DFT-PBEsol gives the (010) Pb2ZrTiO6 surface (Amm2, no. 38) (thickness t = 4.0 Å) a surface energy of 1.11 J/m².
MACE-MPA-0 (machine-learned potential) predicts that a germanium-on-gallium substitution (site 1 of 3) in ordered Ga0.5Al0.5N (Cm, no. 8) (substitution level 1/9) has a substitution energy of 0.93 eV.
DFT-r2SCAN gives Sn substituting for Sb in Na3SbO4 (P-43n) (1 in 4) a lattice constant a of 6.203 Å, a mean distance from the doped site to its 4 nearest neighbours of 1.967 Å and a change in volume per atom of 0.346 %.
Experiment gives bulk ZrO2 (P21/c) a band gap of 5.5 eV. HSE06@PBE predicts that the (001) m-ZrO2 surface (thickness t = 5.2 Å) has a calculated band gap of 5.83 eV.
LAK gives a neutral aluminum-on-nickel antisite in Ni4Al3Sn (Im-3m, no. 229) (32-site supercell, all Δμ = 0 relative to the elemental phases) (remark: doubtful: it includes the strain energy of another functional's geometry) a formation energy of 1.96 eV.
rev-vdW-DF2 gives a 2D form of ordered WS1.5Se0.5 (Pm, no. 6) (2L) (remark: doubtful) an electron affinity of 4.07 eV.
PBE+D3(BJ) predicts that Mg6S4TeSe (P3, no. 143) has an electron effective mass of 0.23 electron masses.
DFT-r2SCAN gives L10 AgPd (P4/mmm) a density of states within about 0.4 eV of the Fermi level of 0.488 states/eV per atom.
RPBE predicts that IrCo (C2/m, no. 12) has a magnetic moment of 0.58 μB per atom.
Measurements on undoped KBe2BO3F2 (R32) find an optical gap of 8.45 eV (UV absorption edge). DFT-PBEsol predicts that an arsenic-on-oxygen substitution in KBe2BO3F2 (R32, no. 155) (substitution level 1/12) has a calculated widest gap near the Fermi level of 2.787 eV and a calculated gap between filled and empty levels of 0.893 eV.
PBE+D3(BJ) predicts that As substituting for Se (next to 3 Nb) in ScNbS2Se2 (P3m1) (1 in 8) has a density of states within about 0.4 eV of the Fermi level of 0.578 states/eV per atom.
DFT-PBE gives the (11-20) HfWC surface (P3m1, no. 156) (thickness t = 6.2 Å) (remark: doubtful: it includes the strain energy of another functional's geometry) a surface energy of 2.98 J/m².
DFT (LDA) gives a sheet of BAs (P63/mmc) (1 layer) a cleavage energy of 0.17 J/m².
SevenNet-l3i5 (machine-learned potential) gives a neutral Ti-on-Pt antisite (site 3 of 7) in TiPt7Si8 (Pm) (32-atom cell, from the pure elements) a formation energy of 0.19 eV.
DFT-PBE predicts that Ca2AgSi (Amm2, no. 38) has a lattice constant a of 4.582 Å, a lattice constant b of 3.912 Å, a lattice constant c of 11.37 Å, a density of 3.523 g/cm³, a mean distance to the nearest neighbour of 2.926 Å and a shortest distance between two atoms of 2.748 Å.
PET-OMat-S (machine-learned potential) gives Y2InGa9N12 (P1, no. 1) a shear modulus (Hill average) of 68.08 GPa, a Young's modulus (Hill average) of 176.2 GPa, a highest zone-centre vibration of the computed cell of 679.3 cm⁻¹, an energy of mixing from InGa3N4 and YGa3N4 in the Pm structure of 0.248 meV/atom, a Poisson's ratio (Hill average) of 0.294 and a longitudinal speed of sound in a polycrystal of 6.377 km/s.
PBE+D3(BJ) gives NbSTe (R3m, no. 160) a volume of 21.7 Å³ per atom.
MACE-MPA-0 (machine-learned potential) predicts that a neutral vacancy on the germanium sublattice in ordered PtGe0.5Si0.5 (Pmc21, no. 26) (32-site supercell, all Δμ = 0 relative to the elemental phases) has a formation energy of 0.89 eV.
DFT (LDA) gives a neutral P-on-In antisite (site 1 of 6) in In3PAsSb (Pm) (24-atom cell, from the pure elements) (remark: doubtful: it includes the strain energy of another functional's geometry) a formation energy of 1.86 eV.
DFT-PBE predicts that a silver-on-zinc substitution in BeZnO2 (I-42d, no. 122) (substitution level 1/10) has a net spin moment of the cell of 1 μB and a largest spin moment on one atom of 0.311 μB.
r2SCAN+rVV10 gives an oxygen-on-carbon substitution (next to 6 Ta) in Ta2TiC3 (C2/m, no. 12) (in-plane biaxial strain of -0.75%, (11-20) orientation (pseudocubic {110}), 1-in-12 substitution) (remark: doubtful: it includes the strain energy of another functional's geometry) a substitution energy of -2.20 eV.
DFT-PBEsol predicts that an antimony-on-bismuth substitution in half-Heusler YPtBi (substitution level 1/8) (remark: doubtful: it includes the strain energy of another functional's geometry) has a substitution energy of -0.49 eV.
DFT-PBEsol gives Ni2B (I4/mcm, no. 140) a density of states within about 0.2 eV of the Fermi level of 0.602 states/eV per atom.
MS2 predicts that a sheet of WMoS2Se2 (Cm) (1 layer) has an ionization energy of 5.57 eV.